Computed values

rhombohedral Bi2Se3 (R-3m) by PBE+D3(BJ) -> volume 28 Å³ per atom [measured: volume 28.38 Å³/atom (diffraction)]
rhombohedral ordered Ba0.5Sr0.5HfPt2Bi2 (R3m) by GGA-PBEsol -> volume 26 Å³ per atom
Ag by revPBE -> volume 18 Å³ per atom [measured: volume 17.06 Å³/atom (diffraction)]
hcp Cd (P63/mmc) by GGA-PBEsol -> volume 21 Å³ per atom [measured: volume 21.59 Å³/atom (diffraction)]
Ga5P2As3 (Imm2) by PET-OMAD-S+D3(BJ) (machine-learned potential) -> volume 21 Å³ per atom
rhombohedral PbHgSe2 (R3m) by r2SCAN+D3(BJ) -> volume 33 Å³ per atom
C40 TaGe2 by r²SCAN -> volume 16 Å³ per atom [measured: volume 15.79 Å³/atom (diffraction)]
ScInGa2O6 (P-3m1) by GGA-PBEsol -> volume 11 Å³ per atom